Computed values

AM05 predicts that CaCu$_{4}$Li in Cmmm has a mean atomic volume of 15 Å³ per atom.
WC predicts that LaNiC$_{2}$ (lanthanum nickel carbide) in Amm2 has an E$_{f}$ of -0.3 eV/atom.
MACE-MPA-0 (machine-learned potential) predicts that C$_{2}$SiTa in P$\bar{4}$m2 (remark: without LO-TO splitting) has a highest phonon wavenumber at q = 0 (without LO–TO splitting) of 564 cm-1.
PBE predicts that silicon-I has a mean atomic volume of 20 Å³ per atom. When it is measured, the volume is 20.02 Å³/atom (diffraction).
PBEsol predicts that ScYAl2O6 in P-3m1 has a harmonic mean of the directional hole effective masses of 1.142 m_e.
PBE gives Pd₂PrSb₂ in I4/mmm, tetragonal a magnetic moment per atom of 0.5 μB/atom.
PET-OMat-S (machine-learned potential) predicts that wurtzite aluminum antimonide has a mean atomic volume of 30 Å³ per atom. When AlSb (F-43m) is measured, the volume is 28.86 Å³/atom (diffraction).
PET-MAD-S 1.6 (machine-learned potential) predicts that Nb4C3Si in P63/mmc has an E$_{f}$ of -0.7 eV/atom.
PBE gives Al$_{3}$GaN$_{4}$ in P$\bar{4}$3m a cell length a of 4.439 Å, a ρ of 3.925 g/cm3 and an average nearest-neighbor distance of 1.915 Å.
PBEsol predicts that Cl$_{3}$Fe$_{2}$P$_{3}$Sb$_{2}$ in Pmm2 has a magnetic moment per atom of 0.4 μB/atom.
PBEsol predicts that O$_{8}$Ti$_{3}$W in C222 ((010)-plane biaxial strain: +1.5%) has a maximum first-shell bond length around oxygen of 2.044 Å and an ε$_{⊥}$ (normal to the (010) plane) of -2.505 %.
BLYP predicts that P$_{2}$Th in P4/nmm has a N(E) within ~0.2 eV of E$_{F}$ of 0.417 states/eV per atom.
PW91 predicts that MoB$_{2}$ (molybdenum diboride) in P6$_{3}$/mmc has a N(E) within ~0.4 eV of E$_{F}$ of 0.298 states/eV per atom.
LDA gives willemite-II silicon nitride in I$\bar{4}$3d a mean atomic volume of 9 Å³ per atom. Measurements on Si3N4 (P63/m) find a volume of 10.40 Å³/atom (295 K, diffraction).
PBEsol predicts that LaRu$_{3}$Si$_{2}$ in P6/mmm (P = 8 GPa) has a theoretical bandgap energy of 0.0 eV. Measurements on LaRu3Si2 (phase not stated) at ambient pressure find a band gap of 0 eV (a metal, no gap).
MACE-MPA-0 (machine-learned potential) gives Na$_{2}$NbO$_{6}$Ta in R3 a bulk modulus of 111 GPa.
vdW-DF-C09 predicts that CoNi2Fe3 in P3m1 has a magnetic moment per atom of 1.8 μB/atom.
rev-vdW-DF2 predicts that C$_{2}$GeSi$_{2}$ in R3m (P = 1 GPa) has a cell length a of 2.887 Å, a c of 52.30 Å, a ρ of 4.032 g/cm3, an average nearest-neighbor distance of 1.956 Å, a shortest Si–neighbor distance in the first coordination shell of 1.832 Å and a maximum first-shell bond length around silicon of 2.887 Å.
PBEsol predicts that GeN$_{4}$SiZn$_{2}$ in P2$_{1}$ ([001], [010] shear strain component = +2.25%) has an electron effective mass m* of 0.26 m_e.
rev-vdW-DF2 gives AsTe in Fm$\bar{3}$m ((001)-plane biaxial strain: +1%) a mean atomic volume of 27 Å³ per atom.
WC predicts that AlSc4N5 in I4/m has a theoretical bandgap energy of 0.2 eV.
PBE0@PBE predicts that CdMg$_{2}$O$_{6}$Zn$_{3}$ in Pmmm (+1.6% biaxial (001) strain at constant perpendicular cell length) has a theoretical bandgap energy of 3.2 eV.
PET-OMat-S (machine-learned potential) predicts that HfZr$_{3}$ in Pm$\bar{3}$m has a longitudinal wave velocity of the polycrystalline aggregate of 3.972 km/s, a transverse elastic wave velocity in the polycrystal of 1.982 km/s and a Debye temperature Θ$_{D}$ from the average sound velocity of 232.7 K.
MACE-MPA-0 (machine-learned potential) gives YRh2Si2 in I4/mmm (at 4 GPa) a frequency of the lowest Γ-point optical mode (negative values denote imaginary frequencies) of 134.7 cm-1.
LDA gives Cd$_{2}$SSe in P3m1 a Voigt–Reuss–Hill shear modulus of 15.85 GPa, a VRH Young's modulus of 43.91 GPa, a single-crystal elastic constant C11 of 87.04 GPa, a single-crystal elastic constant C12 of 55.97 GPa and a single-crystal elastic constant C13 of 48.20 GPa.
PET-OMAD-S (machine-learned potential) predicts that As$_{2}$GaIn$_{2}$Sb in P3m1 has a frequency of the lowest Γ-point optical mode (negative values denote imaginary frequencies) of 36.47 cm-1.
PBE predicts that Co$_{2}$GeNi$_{2}$Si in P3m1 (P = 2.5 GPa) has a N(E) within ~0.2 eV of E$_{F}$ of 0.760 states/eV per atom and a maximum atom-resolved spin moment of 0.001 μ_B.
PBEsol gives CoCrO$_{6}$Sr$_{2}$ in P4/mmm (remark: doubtful) a maximum atom-resolved spin moment of 1.694 μ_B.
HSE03 predicts that Al$_{2}$GaO$_{6}$Sc in R32 (R32 ordered phase, 25% dissimilar pairs) has a theoretical bandgap energy of 5.7 eV.
PET-MAD-S 1.6+D3(BJ) (machine-learned potential) gives Sc2GaAl2N5 in R-3m a frequency of the lowest Γ-point optical mode (negative values denote imaginary frequencies) of 113.9 cm-1.
PBE+D3(BJ) gives In4Se3S in P3m1 (-2.4% biaxial strain in the (0001) plane) an ε$_{⊥}$ (normal to the (0001) plane) of 1.796 %.
SevenNet-0 (machine-learned potential) predicts that Hg2Zn2S3Se in P3m1 (on the lattice of Cd2Zn2S3Se) (remark: without LO-TO splitting) has a highest phonon wavenumber at q = 0 (without LO–TO splitting) of 302 cm-1.